- I2MoP2V (space group P-6m2, No. 187), at 1 gigapascals: DFT (LDA) (remark: doubtful) net magnetic moment μ 0.28 μB per atom
- hexagonal close-packed Os: DFT-PBEsol V/N 13.9 Å³ per atom [experiment: volume 13.98 Å³/atom (diffraction)]
- CdCu2O4Zn (space group P4/mmm, No. 123): DFT-PBE density of states N(E) averaged over approximately E_F ± 0.2 eV 0.515 states/eV per atom
- Ge2O8SiZr (space group Pmmm, No. 47): rigid-ion Morse (force field) V/N 10.1 Å³ per atom
- Nb5Te4 (space group I4/m): DFT-r2SCAN V/N 22.2 Å³ per atom [experiment: volume 21.63 Å³/atom (diffraction)]
- AsB4N3 (space group P-6m2, No. 187): r2SCAN+D3(BJ) V/N 11.4 Å³ per atom
- TaReS2Te2 (space group P3m1), +0.75% biaxial strain in the (0001) plane: PBE+D3(BJ) density of states N(E) averaged over approximately E_F ± 0.2 eV 0.842 states/eV per atom, strain energy E_s 1.002 meV atom⁻¹, ⟨σ_∥⟩ (tension positive) 0.950 GPa
- wurtzite TeZn, hexagonal wurtzite as starting point: DFT-PBEsol total energy with respect to the P63mc structure (form 1) 3.72 meV atom⁻¹